BaAg2As2 (I4/mmm), uniaxial strain ∥ [100]: +3%
functional: PET-MAD-S 1.6 (machine-learned potential)
energy difference ΔE with respect to the unstrained lattice: 4.854 meV per atom
uniaxial stress (+ tensile, − compressive): 2.181 GPa

TaMo7 (C2/m)
functional: DFT-LDA
atomic volume: 15 Å³/atom

Sb2Se3 (Pnma), -0.75% uniaxial strain along [010]
functional: HSE06@PBE
remark: doubtful: the k-points may have missed a band edge, or a crossing of bands
calculated E_g: 1.2 eV
observed: unstrained Sb2Se3 (Pnma): band gap = 1.16 eV (indirect, optical absorption threshold)

InGa2Al2Sb5 (R3m), under biaxial strain of -1% in the (0001) plane
functional: GGA-PBE
calculated E_g: 0.0 eV

MoSeTe (P-6m2)
functional: rev-vdW-DF2
electron band mass: 0.71 m₀

AuCu3-type ThSn3
functional: r2SCAN meta-GGA
remark: without LO-TO splitting
maximum zone-center phonon frequency (no LO-TO splitting): 133 cm-1

ordered Ga0.75Al0.25N (Cm), uniaxial strain ∥ [001]: -1.5%
functional: GFN1-xTB (tight binding)
atomic volume: 13 Å³/atom

LaNiSi (I41md), under biaxial strain of -3% in the (001) plane
functional: WC
density of states within about 0.2 eV of the Fermi energy: 0.787 states/eV per atom
energy difference ΔE with respect to the unstrained lattice: 18.56 meV per atom
average in-plane stress (σ_xx + σ_yy)/2 (tensile > 0): -4.847 GPa

caesium peroxide (Immm), under biaxial strain of +2% in the (100) plane, other dimensions fixed
functional: GGA-PBEsol
static ε_r: 8

stannite-type copper zinc tin selenide
functional: PET-MAD-S 1.6+D3(BJ) (machine-learned potential)
formation energy per atom: -0.5 eV atom⁻¹
observed: Cu2ZnSnSe4 (I-4): formation enthalpy = -392 kJ/mol (calorimetry of direct synthesis from the elements)

Ti2Si3C5 (P3m1), uniaxial strain ∥ [0001]: +0.5%
functional: HSE06 hybrid DFT
calculated E_g: 1.9 eV

Pd2Ni2AuIn5 (Pm), under biaxial strain of -1% in the (001) plane
functional: GGA-PBEsol
lattice parameter a: 5.327 Å
b-axis length: 4.348 Å
length of lattice vector c: 7.807 Å
density: 10.11 g/cc
⟨d_NN⟩: 2.639 Å
shortest Ni–neighbor distance in the first coordination shell: 2.599 Å

SrAl2Si2 (P-3m1)
functional: GGA-PBE
density of states within about 0.2 eV of the Fermi energy: 0.135 states/eV per atom

Hf3Ti2Ga3 (P63/mcm), under biaxial strain of +2.4% in the (0001) plane
functional: DFT-LDA
atomic volume: 17 Å³/atom

hafnium(III) nitride (P63/mmc), under biaxial strain of -0.5% in the (0001) plane
functional: GGA-PBEsol
lattice parameter a: 3.115 Å
length of lattice vector c: 5.413 Å
density: 14.05 g/cc
⟨d_NN⟩: 2.251 Å
shortest Hf–neighbor distance in the first coordination shell: 2.251 Å
maximum distance from Hf to its first-shell neighbors: 2.251 Å
observed: unstrained HfN (cubic, Fm-3m): density = 13.8 g/cm³ (298 K)

Ba2LaTi3O8 (P4/mmm)
functional: GGA-PBEsol
density of states within about 0.4 eV of the Fermi energy: 0.340 states/eV per atom